First-principles data

Ni4PdLa2Sb3 (P-4m2, no. 115), neutral Ni-on-Sb antisite (Ni_Sb) (4-fold site), simulation box of 30 atoms / r2SCAN+rVV10 / near-Fermi-level density of states (DOS, window half-width ≈ 0.4 eV) 0.787 states/eV per atom
SnSrS2 (P2_1/m, no. 11), (010) facet, 8.3 Å thick film / r2SCAN / calculated E_g 1.52 eV
Mo3VNb (Cmcm, no. 63), (001) facet, 8.8 Å thick film / r2SCAN / work function φ 4.49 eV
LaKSiS4 (P2_1, no. 4), K-site Sr (Sr_K), substituted fraction x = 1/4 / PBEsol (remark: doubtful) / total spin moment m_s of the cell 0.216 Bohr magnetons / maximum site-projected spin moment 0.020 Bohr magnetons
PbCuY (P6_3mc, no. 186), (10-10) facet, 7.9 Å thick film / HSE03 / near-Fermi-level density of states (DOS, window half-width ≈ 0.2 eV) 0.443 states/eV per atom
Ta3Nb2W5 (P2/m), (110) surface, 7.1 Å film / r2SCAN / calculated E_g 0.00 eV
GaMgSr (Pnma, no. 62) / r2SCAN / atomic volume 27.2 A^3/atom
GaPdNb (I4mm, no. 107), (110) facet, 6.1 Å thick film / HISS / calculated E_g 0.00 eV
Pt2IrTi (P4/mmm, no. 123), neutral Ti-on-Pt antisite (Ti_Pt), supercell size: 32 atoms, reference: pure elements / r2SCAN-L (remark: doubtful: it includes the strain energy of another functional's geometry) / energy of formation -0.48 eV
SrScAs (P4/nmm), (100) surface, 14.9 Å film / r2SCAN / specific surface energy 0.84 J/m^2
Zn2La3Sr (P4/mmm, no. 123), Zn-site Cu (Cu_Zn), substituted fraction x = 1/8 / PBEsol / substitutional energy 0.47 eV
Sn5La2 (P2/m, no. 10), neutral vacant La site (Vac_La) (10-fold site), La-rich case, periodic cell with 28 atoms / r2SCAN / energy of formation 3.82 eV
Li2ClBr (P-4m2, no. 115), neutral vacant Cl site (Vac_Cl), supercell size: 32 atoms, reference: pure elements / WC (remark: doubtful: it includes the strain energy of another functional's geometry) / energy of formation 4.58 eV
Sn3Rh2IrSc3 (P-62m, no. 189) / PET-OMAD-S (machine-learned potential) / enthalpy of formation -0.87 eV per atom
Ni2PdPtSi2 (P4mm, no. 99), Ni-site Cu (Cu_Ni), substituted fraction x = 1/8 / r2SCAN / near-Fermi-level density of states (DOS, window half-width ≈ 0.4 eV) 0.260 states/eV per atom
PbIn2HgCl4 (C2/m, no. 12) / PBEsol (remark: doubtful: it relaxed to a cell whose proportions differ from the given one's by over 8%) / calculated lowest direct bandgap 1.450 eV
ZnCd2SeTe2 (I-4m2, no. 119), (100) facet, 6.6 Å thick film / PBEsol / specific surface energy 0.33 J/m^2
Ga2Co3V (P4/mmm, no. 123), (110) facet, 7.6 Å thick film / TM / near-Fermi-level density of states (DOS, window half-width ≈ 0.2 eV) 0.951 states/eV per atom
AuScBa (P4/nmm, no. 129) / PBEsol / bulk modulus 42 GPa
NbTa5C3 (P3m1, no. 156) / r2SCAN / near-Fermi-level density of states (DOS, window half-width ≈ 0.4 eV) 0.260 states/eV per atom
Zn2MgO3 (Pmn2_1, no. 31), (100) facet, 9.7 Å thick film / r2SCAN / specific surface energy 1.27 J/m^2
AuNi11SrB6 (Cm, no. 8) / r2SCAN / near-Fermi-level density of states (DOS, window half-width ≈ 0.4 eV) 0.472 states/eV per atom
Ni7Fe2 (P-31m, no. 162) / r2SCAN / near-Fermi-level density of states (DOS, window half-width ≈ 0.4 eV) 0.894 states/eV per atom / electron spin polarization in an energy window around E_F -64.54 % / maximum site-projected spin moment 2.996 Bohr magnetons
SrPd5Bi2, (001) film, about 12 Å thick (on the ordered crystal's own axes), with As for the outermost Bi / AM05 / near-Fermi-level density of states (DOS, window half-width ≈ 0.2 eV) 0.779 states/eV per atom
Bi2Sc4O (I4/mmm, no. 139), (100) facet, 6.4 Å thick film / LDA / work function φ 3.59 eV
zircon-type ScVO4 (I41/amd) / PET-OMAD-S (machine-learned potential) / atomic volume 11.6 A^3/atom; vs experiment: volume = 11.72 Å³/atom (diffraction)
Sn2AsTe (R3m, no. 160) / PBEsol / elastic modulus C13 29.24 GPa / elastic modulus C33 80.39 GPa / elastic modulus C44 19.93 GPa / Poisson's ratio ν_H in the Hill approximation 0.320 / longitudinal acoustic velocity (polycrystalline average) 3.249 km s⁻¹ / transverse sound velocity v_t of the polycrystalline aggregate 1.673 km s⁻¹
Al6ZrSc2 (P6/mmm, no. 191), neutral vacant Zr site (Vac_Zr), simulation box of 54 atoms / MS-B86bl / near-Fermi-level density of states (DOS, window half-width ≈ 0.4 eV) 0.374 states/eV per atom
MgCuAs (P3m1), (11-20) surface, 6.2 Å film / r2SCAN / specific surface energy 0.81 J/m^2
Al3Sc2Y3O12 garnet, neutral Sc-on-Al antisite (Sc_Al), simulation box of 80 atoms / HSE06 / average displacement of first-nearest-neighbor atoms away from the defect site 0.173 angstrom / largest displacement of a host atom 0.191 angstrom
Ga2In6As5Sb3 (Cm, no. 8), Sb-site P (P_Sb) (site 2 of 3), substituted fraction x = 1/6 / HISS / calculated largest energy gap near the Fermi level 0.684 eV / calculated E_LUMO − E_HOMO 0.684 eV
SnCd4S3Te2 (R3m, no. 160) / BEEF-vdW / near-Fermi-level density of states (DOS, window half-width ≈ 0.2 eV) 0.180 states/eV per atom